Computed values

With rVV10, we obtain for Sr2P in R-3m a cell volume per atom of 42 Å3/atom. Calculations on BaS2 in Immm with WC yield a cell volume per atom of 29 Å3/atom. Measurements on BaS2 (C2/c) find a volume of 29.04 Å³/atom (diffraction).